| formula | space group | case | theory | remark | result | observed |
|---|---|---|---|---|---|---|
| BaTiO3 | Amm2 | - | DFT (PBE) | - | volume 13.6 Å³/atom | volume = 12.87 Å³/atom (diffraction) |
| ordered Sn2.5Si1.5C | Cm | - | DFT (r2SCAN) | - | formation energy 0.50 eV/atom | - |
| NbAlO4 | P2_1 | - | MACE-MPA-0 (machine-learned potential) | - | lowest optical phonon at the zone centre (negative if imaginary) 117.9 cm⁻¹ | - |
| Mn10Sr3O17 | R-3m | - | PBE+U | - | net magnetic moment 1.40 μB/atom | - |
| NbRuSr2O6 | P4/mmm | - | LAK | doubtful: it includes the strain energy of another functional's geometry | formation energy -2.67 eV/atom | - |
| NaCl-type RbI | - | at 1 GPa | GW (G₀W₀@PBE) | - | theoretical smallest direct gap 5.971 eV | RbI (rocksalt, Fm-3m) at ambient pressure: band gap = 6.1 eV |
| α-SnO | P4/nmm | -1.5% biaxial strain in the (001) plane | DFT (PBE) | - | density of states at the Fermi level 0.038 states/eV per atom | - |
| SiO2 | P6322 | +1.2% biaxial strain in the (10-10) plane | WC | - | theoretical band gap 5.50 eV | unstrained SiO2 (amorphous): band gap = 8.9 eV (approximate) |
| CuSr2S3 | P-6 | - | DFT (PBE) | - | volume 31.3 Å³/atom | - |
| ReWCa2O6 | Fm-3m | - | DFT (PBE) | - | density of states within about 0.2 eV of the Fermi level 0.296 states/eV per atom | - |
| AgRbO | I4/mmm | - | PBE+D3(BJ) | - | mean electron effective mass 0.51 m_e | - |
| VTaSi2 | Pmmm | - | DFT (PBE) | - | formation energy -0.25 eV/atom | - |
| Nb2CN | P4/mmm | +2.25% shear strain between [110] and [001] | LAK | doubtful: the differences between the cells may be largely numerical noise or rounding | density of states within about 0.2 eV of the Fermi level 0.458 states/eV per atom | - |
| ordered InP0.5As0.5 | R3m | - | PET-MAD-S 1.6 (machine-learned potential) | - | formation energy -0.37 eV/atom | - |
| InGaSe3 | - | sheet | HSE03 | doubtful | ionization energy 6.66 eV | - |
| ordered Cd0.5Zn0.5O | P-4m2 | - | PET-OMAD-S (machine-learned potential) | - | lowest optical phonon at the zone centre (negative if imaginary) 94.19 cm⁻¹ | - |
| Au2LaSi2 | I4/mmm | - | PET-MAD-S 1.6 (machine-learned potential) | - | volume 19.5 Å³/atom | volume = 19.15 Å³/atom (diffraction) |
| rocksalt InN | Fm-3m | - | DFT-LDA | - | Poisson's ratio (Hill average) 0.260; longitudinal speed of sound in a polycrystal 6.237 km/s; transverse speed of sound in a polycrystal 3.553 km/s; elastic Debye temperature 511.3 K | InN (P63mc): Debye temperature = 660 K (calorimetric, fit over narrow temperature range, heat capacity Debye fit) |
| HfTiCO | R3m | - | DFT-LDA | doubtful: it includes the strain energy of another functional's geometry | formation energy -2.00 eV/atom | - |
| WTiSi2 | Pmc21 | - | LAK | doubtful: it includes the strain energy of another functional's geometry | formation energy -0.28 eV/atom | - |
| HfSSe | P3m1 | - | hybrid DFT (HSE06) | - | theoretical band gap 1.25 eV | - |
| ordered Ta0.125Nb0.875N | P2/m | - | DFT (PBE) | doubtful: it includes the strain energy of another functional's geometry | formation energy -0.98 eV/atom | - |
| CsSb2Se4 | P-1 | +3% biaxial strain in the (001) plane, other dimensions held | PBE+D3(BJ) | - | theoretical smallest direct gap 1.174 eV | - |
| GaLiO2 | P4/mmm | +1.6% uniaxial strain along [001] | PBEsol+D3(BJ) | - | mean electron effective mass 0.15 m_e | - |
| SnGePb3 | R3m | - | DFT-LDA | - | density of states within about 0.2 eV of the Fermi level 0.166 states/eV per atom | - |
| ordered Zr0.25Ti0.75O2 | Cmmm | - | B3LYP | - | theoretical smallest direct gap 3.785 eV | - |
| TiZrCa2O6 | Fm-3m | - | LAK | - | theoretical band gap 3.10 eV | - |
| Pd3Ni3GeSi2 | Pm | - | DFT-LDA | - | density of states within about 0.2 eV of the Fermi level 0.249 states/eV per atom | - |
| AlAgCaLi | F-43m | at 5 GPa | DFT (PBEsol) | - | lattice constant a 6.562 Å; density 4.276 g/cm³; mean distance to the nearest neighbour 2.841 Å; shortest distance from Li to its first shell of neighbours 2.841 Å; longest distance from Li to its first shell of neighbours 2.841 Å; change in volume -8.419 % | - |
| SnHfS4 | P3m1 | - | rev-vdW-DF2 | - | hole mass (harmonic mean over directions) 0.860 m_e; shear modulus (Hill average) 22.15 GPa; Young's modulus (Hill average) 55.12 GPa; elastic constant C11 132.1 GPa; elastic constant C12 29.75 GPa | - |
| anti-Ruddlesden-Popper Sr4P2O | I4/mmm | +1.5% biaxial strain in the (001) plane | revPBE+D3(BJ) | - | theoretical band gap 1.20 eV | - |
| PdPtSi2 | Pmn2_1 | -1.5% uniaxial strain along [100] | SCAN | - | density of states within about 0.2 eV of the Fermi level 0.264 states/eV per atom | - |